VTaSi (space group P$\bar{6}$2m), neutral interstitial H atom, supercell of 27 atoms by DFT-HSE06 → density of states within about 0.4 eV of the Fermi level 0.220 states/eV per atom, spin polarisation near the Fermi level -29.28 %, net spin moment of the cell 11.52 μB, largest spin moment on one atom 1.514 μB
Pt$_{8}$Co$_{3}$Fe$_{5}$ (space group Pm), Ga substitutional on Fe (site 3 of 5), 1 in every 10 substituted by DFT-HSE06 → density of states within about 0.4 eV of the Fermi level 0.257 states/eV per atom, spin polarisation near the Fermi level -29.86 %, net spin moment of the cell 50.64 μB, largest spin moment on one atom 3.671 μB
RuNb$_{3}$ (space group Fm$\bar{3}$m) by mBEEF (remark: doubtful: the k-mesh, or the interpolation on it, may be too coarse) → density of states within about 0.4 eV of the Fermi level 0.621 states/eV per atom
Pt$_{3}$RuY$_{4}$ (space group P4/mmm), neutral Ru-on-Y antisite defect (14-fold site), supercell of 32 atoms by DFT-HSE06 → density of states within about 0.4 eV of the Fermi level 0.471 states/eV per atom
In$_{2}$S (space group P2$_{1}$/m) by SOGGA → density of states within about 0.4 eV of the Fermi level 0.262 states/eV per atom
Au3InSb2 (space group Cmcm) by DFT-HSE06 → density of states within about 0.4 eV of the Fermi level 0.313 states/eV per atom
Sn$_{6}$Zn$_{6}$ZrLa$_{5}$ (space group P3), far configuration by r²SCAN+SOC → density of states within about 0.4 eV of the Fermi level 0.342 states/eV per atom
Ni$_{3}$PtMn$_{2}$ (space group P2/m) by optPBE-vdW → density of states within about 0.4 eV of the Fermi level 1.005 states/eV per atom, spin polarisation near the Fermi level 27.30 %, largest spin moment on one atom 3.390 μB
In$_{3}$AuCa$_{3}$Ge$_{2}$ (space group P31m), neutral vacant In site, supercell of 27 atoms by SCAN+rVV10 → density of states within about 0.4 eV of the Fermi level 0.262 states/eV per atom
Al$_{3}$Ni$_{2}$PdHf$_{3}$ (space group P$\bar{6}$2m), Co substitutional on Ni, doped with 25% cobalt by DFT-HSE06 → density of states within about 0.4 eV of the Fermi level 0.304 states/eV per atom
TiSn3S6Te2 (space group P3m1) by DFT-r2SCAN → density of states within about 0.4 eV of the Fermi level 0.256 states/eV per atom
Ti3Ni (space group P63/mmc) by DFT-PBEsol → density of states within about 0.4 eV of the Fermi level 1.481 states/eV per atom
Ni$_{2}$Np (space group C2/m), Zr substitutional on Np, 1 in every 12 substituted by DFT-PBEsol → density of states within about 0.4 eV of the Fermi level 1.862 states/eV per atom, spin polarisation near the Fermi level 1.41 %, net spin moment of the cell 3.696 μB, largest spin moment on one atom 2.967 μB
Ni$_{4}$RhHf (space group F$\bar{4}$3m), Cu substitutional on Rh, 1 in every 4 substituted by DFT-PBEsol → density of states within about 0.4 eV of the Fermi level 1.182 states/eV per atom
La3Y5S8 (space group R-3m), neutral S vacancy (next to 2 La and 4 Y), 32-atom cell by HSEsol → density of states within about 0.4 eV of the Fermi level 0.400 states/eV per atom
Al$_{6}$PdGe$_{2}$ (space group P31m), neutral interstitial H atom, supercell of 27 atoms by DFT-r2SCAN → density of states within about 0.4 eV of the Fermi level 0.264 states/eV per atom
VTiZrN$_{3}$ (space group P3m1) by DFT (LDA) (remark: doubtful: the cell's symmetry or starting geometry may have kept it from a lower structure) → density of states within about 0.4 eV of the Fermi level 0.561 states/eV per atom
AgCuCo$_{8}$W$_{2}$Nb$_{4}$ (space group Fmmm) by DFT-r2SCAN → density of states within about 0.4 eV of the Fermi level 0.843 states/eV per atom, energy of mixing from Nb2WCo4Ag and Nb2WCo4Cu in the Pmmm structure 5.044 meV/atom
W$_{2}$N$_{3}$, nanosheet by HISS → density of states within about 0.4 eV of the Fermi level 0.250 states/eV per atom
Zr4Bi3 (space group I-43d), neutral Bi vacancy, 28-atom cell by HSE12s → density of states within about 0.4 eV of the Fermi level 0.625 states/eV per atom
Zr2Rh25 (space group Immm), close pair by DFT (LDA) → density of states within about 0.4 eV of the Fermi level 1.276 states/eV per atom
CoIrW$_{2}$ (space group P4/mmm), Fe substitutional on Co, 1 in every 8 substituted by DFT-HSE06 → density of states within about 0.4 eV of the Fermi level 0.378 states/eV per atom
hexagonal SnPt, Mn substitutional on Pt, doped with 6.25% manganese by DFT-r2SCAN → density of states within about 0.4 eV of the Fermi level 0.383 states/eV per atom, spin polarisation near the Fermi level -5.09 %, net spin moment of the cell 3.239 μB, largest spin moment on one atom 3.682 μB
W$_{3}$NbTa$_{2}$ (space group Cmmm), neutral W-on-Ta antisite defect (site 2 of 3), supercell of 36 atoms by DFT (LDA) → density of states within about 0.4 eV of the Fermi level 0.662 states/eV per atom
Cu$_{2}$Zr$_{3}$Y (space group P4mm) by BEEF-vdW → density of states within about 0.4 eV of the Fermi level 0.881 states/eV per atom
ZrPdIn5 (space group P4/mmm) by r²SCAN+SOC → density of states within about 0.4 eV of the Fermi level 0.426 states/eV per atom
ScFe4Al8 (space group I4/mmm) by DFT-PBEsol → density of states within about 0.4 eV of the Fermi level 0.575 states/eV per atom, spin polarisation near the Fermi level -20.93 %, largest spin moment on one atom 1.340 μB; vs expt.: ordered moment = 1.23 μB (single crystal, for Fe, 8 K, single-crystal neutron diffraction)
In$_{2}$IrO$_{6}$ (space group Pnnm) by DFT (LDA) → density of states within about 0.4 eV of the Fermi level 0.562 states/eV per atom
Ga$_{4}$Zn$_{7}$Ag (space group P$\bar{3}$m1), neutral vacant Zn site (site 1 of 4), supercell of 48 atoms by DFT-HSE06 → density of states within about 0.4 eV of the Fermi level 0.283 states/eV per atom
TaSnTiSe$_{6}$ (space group P3m1), P substitutional on Se (site 6 of 6), 1 in every 24 substituted by HISS → density of states within about 0.4 eV of the Fermi level 0.209 states/eV per atom
(100) Cu$_{2}$Ti surface (space group Cmcm), 7.9 Å slab by WC → density of states within about 0.4 eV of the Fermi level 1.068 states/eV per atom
Hf2ZrC3 (space group P-3m1), neutral C vacancy (site 3 of 4), 36-atom cell by DFT-HSE06 → density of states within about 0.4 eV of the Fermi level 0.096 states/eV per atom